DFT results

PBEsol gives TaNbSe₅ in No. 129 (remark: without LO-TO splitting) a maximum zone-center phonon frequency (no LO-TO splitting) of 331 cm-1.
PBEsol gives Pd₈Ni₃Pt in No. 1 ([100] axis strained by +1.6%, remaining dimensions unchanged) an average nearest-neighbor distance ⟨dNN⟩ of 2.604 Å, a shortest bond length from Pt to its first coordination sphere of 2.578 Å and a longest Pt–X distance (X = first-shell neighbor) of 2.971 Å.
r2SCAN predicts that MnFe₂Al₄ in No. 166 has a density of electronic states g(E) within roughly 0.2 eV on either side of the Fermi level of 0.309 states/eV per atom, a spin polarization near EF of -0.35 %, a maximum site-projected spin moment of 3.234 μB and an orbital magnetic moment of the most magnetic element of 0.012 μB.
r2SCAN+rVV10 gives C₈H₁₂Cl₄N₄O₂V₂ in No. 2 (under an applied pressure of 1 GPa) a theoretical band gap of 2.11 eV.
optPBE-vdW predicts that Sn₂Cd₆Se₆TeS in No. 44 (at the lattice parameters of Sn₂Ge₆Se₆TeS) has a density of electronic states g(E) within roughly 0.4 eV on either side of the Fermi level of 0.155 states/eV per atom.
HSE06 gives AuAlSnSe4 in I-4 a ΘD (elastic) of 189.6 K.
optB88-vdW gives Sn₃CdS₄ in No. 221 a density of electronic states g(E) within roughly 0.2 eV on either side of the Fermi level of 0.148 states/eV per atom.
RS-DDH+SOC gives CsGeBiI₆ in No. 163 a theoretical band gap of 2.81 eV.
PBEsol predicts that Hf3CoO in Cmcm has a heat of formation of -1.34 eV per atom.
Experimentally, C4H5N3O2 (P1) has a volume of 9.69 Å³/atom (105 K, diffraction). r2SCAN+D3(BJ) predicts that C₄H₅N₃O₂ in No. 1 has an average volume per atom of 9.3 Å³ per atom.
PBEsol gives NaTbSe₂ in No. 166 (biaxially strained by -3% in the (112̄0) plane) an average volume per atom of 24.1 Å³ per atom.
EV93 gives GdNi₂P₂ in No. 139 (uniaxially strained by +1.6% along [100]) a theoretical band gap of 0.00 eV.
PBEsol gives CrCo2 in Pnma (on the lattice of CrRh2) (remark: doubtful) a magnetization M of 0.09 Bohr magnetons per atom.
r2SCAN predicts that CdSnAs₂ in No. 40 has an average volume per atom of 28.6 Å³ per atom.
LDA gives ZrFeCo4 in F-43m (-3.6% biaxial strain in the (001) plane) a magnetization M of 1.11 Bohr magnetons per atom.
PBEsol gives Fe4CuAl5 in P4/mmm a density of electronic states g(E) within roughly 0.2 eV on either side of the Fermi level of 0.900 states/eV per atom, a spin polarization near EF of -51.24 %, a maximum site-projected spin moment of 0.782 μB, a magnetocrystalline anisotropy per atom (positive favours an easy axis over an easy plane) of 0.009 meV/atom, a uniaxial magnetocrystalline anisotropy constant Ku (positive for easy axis) of 0.129 MJ/m³ and an orbital magnetic moment of the most magnetic element of 0.031 μB.
HSE06 predicts that Y₃Pd₄As₄ in No. 71 (at the lattice parameters of Y₃Co₄As₄) has a density of electronic states g(E) within roughly 0.4 eV on either side of the Fermi level of 0.267 states/eV per atom.
PET-MAD-S 1.6+D3(BJ) (machine-learned potential) predicts that YScGaN₃ in No. 44 (under an applied pressure of 2.5 GPa) has an average volume per atom of 11.7 Å³ per atom.
As measured, C6H3F3 (C2/c) has a volume of 11.65 Å³/atom (233 K, diffraction). HSE06+D3(BJ) predicts that C₆H₃F₃ in No. 15 has an average volume per atom of 11.3 Å³ per atom.
PET-OMAD-S+D3(BJ) (machine-learned potential) predicts that C2ZnN2Te2 in C2/m (at 0.5 GPa) has an average volume per atom of 20.3 Å³ per atom.
As measured, unstrained WS2 (3R, R3m) has an optical gap of 2.07 eV. HSE06+D3 predicts that 3R-WS₂ (+4.5% [11̄00]/[112̄0] shear strain) has a theoretical band gap of 1.71 eV.
HSE06 gives TiBi₂Sb in No. 36 a bulk elastic modulus of 70 GPa.
LDA predicts that TaW2S2Se4 in P3m1 (remark: doubtful: it includes the strain energy of another functional's geometry) has a heat of formation of -0.83 eV per atom.
PET-OMAD-S (machine-learned potential) gives Sc4LiAg3 in P4/mmm an average volume per atom of 19.5 Å³ per atom.